Formula & Symmetry & Case & Method & Cell volume per atom [Å3/atom] & experiment \\
\hline
Hf$_4$AuMgAl$_6$ & C2/m & - & PBE & 18 & - \\
WGeSi$_2$O$_8$ & P3m1 & - & PET-OMat-S (machine-learned potential) & 21 & - \\
YMg3Si2 & P6/mmm & - & PBEsol & 20 & - \\
ordered WGe$_{0.2}$Si$_{1.8}$ & Imm2 & -1.2% uniaxial strain parallel to [010] & PET-OMAD-S (machine-learned potential) & 13 & - \\
Ag$_5$CuSn$_2$ & Pmm2 & +1.5% uniaxial strain parallel to [100] & r²SCAN & 18 & - \\
spinel CdCr2Se4 & Fd-3m & - & MACE-MPA-0 (machine-learned potential) & 23 & volume = 22.12 Å³/atom (diffraction) \\
zinc-blende GaSb & F-43m & - & PBE & 30 & - \\
rubidium tetrafluoroferrate(III) & Pmmn & - & PBE+U & 16 & RbFeF4 (Pbcm): volume = 15.10 Å³/atom (diffraction) \\
β′-AgZn & - & - & PET-MAD-S 1.6 (machine-learned potential) & 16 & volume = 15.72 Å³/atom (diffraction) \\
ordered CuInS$_{1.5}$Se$_{0.5}$ & C2 & - & PBEsol & 22 & - \\
ordered W$_{0.5}$Mo$_{0.5}$S$_{0.5}$Se$_{1.5}$ & P3m1 & biaxial ε$_∥$ = +1%, (0001) plane & PBE+D3(BJ) & 19 & - \\
Mg$_3$Zn$_2$CdO$_6$ & Pm & - & PBEsol & 13 & - \\
ordered Zr$_{0.5}$Ti$_{0.5}$Ir$_2$ & F$\bar{4}$3m & external pressure of 15 GPa & PET-OMAD-S (machine-learned potential) & 15 & - \\
BaMgHfTiO$_6$ & Pmmm & - & PBEsol & 13 & - \\
Fe$_3$NiAs$_4$ & Pm & - & SevenNet-l3i5 (machine-learned potential) & 13 & - \\
GaAl$_2$BN$_4$ & P3m1 & external pressure of 3 GPa & PBEsol & 9 & - \\
In$_2$AlP$_2$Sb & Imm2 & - & r²SCAN & 27 & - \\
Al4Se3S & P3m1 & - & PBE+D3(BJ) & 24 & - \\
TaNbO$_5$ & I4mm & - & PBEsol & 19 & - \\
CdMgTe2 & P3m1 & at 1.5 GPa & revPBE+U & 35 & - \\
tin & Pm$\bar{3}$m & - & rSCAN & 29 & Sn (I41/amd): volume = 27.05 Å³/atom (diffraction) \\
Sr$_3$HfTi$_2$O$_9$ & P4/mmm & - & PBE & 13 & - \\
SnHfN$_2$ & Ima2 & - & PET-OMAD-S (machine-learned potential) & 17 & - \\
tetragonal barium peroxide & - & - & vdW-DF-cx & 16 & volume = 16.33 Å³/atom (diffraction) \\